First-principles data

TaV2 Laves phase (space group Fd-3m, no. 227) / OFR2 / a-axis length 7.070 angstrom [expt.: a = 7.16 Å (MgCu2 type, neutron diffraction)]
dipotassium magnesium dicarbonate (K2Mg(CO3)2) (space group R-3m, no. 166) / optB86b-vdW / a-axis length 5.178 angstrom / unit cell dimension c 17.056 angstrom [expt.: a = 5.154, c = 17.288 Å (single crystal, synchrotron single-crystal XRD)]
defect chalcopyrite mercury selenogallate (space group I-4, no. 82) / MS2 / a-axis length 5.787 angstrom / unit cell dimension c 10.845 angstrom [expt.: a = 5.711, c = 10.814 Å (powder XRD)]
ZrIr (space group Pm-3m, no. 221) / optB88-vdW / a-axis length 3.304 angstrom [expt.: a = 3.318 Å (diffraction)]
xenotime terbium(III) phosphate / PBE+D3 / a-axis length 6.943 angstrom / unit cell dimension c 6.066 angstrom [expt.: a = 6.941, c = 6.07 Å (diffraction)]
BaV2O6·H2O (space group P212121) / BEEF-vdW / a-axis length 7.500 angstrom / unit-cell edge length b 9.136 angstrom / unit cell dimension c 10.323 angstrom
gold monoselenide (AuSe) (space group C2/m, no. 12) / BLYP (remark: it relaxed far from the starting structure) / a-axis length 21.360 angstrom / unit-cell edge length b 3.808 angstrom / unit cell dimension c 6.672 angstrom / lattice angle β 95.08 deg [expt.: a = 8.363 Å (powder X-ray diffraction, on the paper's own axes)]
niobium(V) iodide (NbI5) (space group P-1, no. 2) / r²SCANh / a-axis length 7.267 angstrom / unit-cell edge length b 7.849 angstrom / unit cell dimension c 10.591 angstrom / lattice angle α 109.29 deg / lattice angle β 91.14 deg / lattice angle γ 116.01 deg [expt.: a = 7.591, b = 10.322, c = 6.977 Å (X-ray diffraction, on the paper's own axes)]
Nb4AlC3 MAX phase / optB88-vdW / a-axis length 3.153 angstrom / unit cell dimension c 24.283 angstrom [expt.: a = 3.13, c = 24.121 Å (powder, X-ray diffraction)]
titanium(II) bromide (TiBr2) (space group P-3m1, no. 164) / RPBE (remark: it relaxed far from the starting structure) / a-axis length 3.848 angstrom / unit cell dimension c 7.953 angstrom [expt.: a = 3.629, c = 6.492 Å (CdI2 type)]
mercury(II) sulfate (HgSO4) (space group Pmn21, no. 31) / HSE06+D3 / a-axis length 6.572 angstrom / unit-cell edge length b 4.776 angstrom / unit cell dimension c 4.829 angstrom [expt.: a = 6.581, b = 4.785, c = 4.821 Å (diffraction, on the paper's own axes)]
wolframite-type nickel tungsten oxide / rVV10 / a-axis length 4.607 angstrom / unit-cell edge length b 5.736 angstrom / unit cell dimension c 4.981 angstrom / lattice angle β 89.92 deg [expt.: a = 4.599, b = 5.661, c = 4.907 Å (powder, on the paper's own axes)]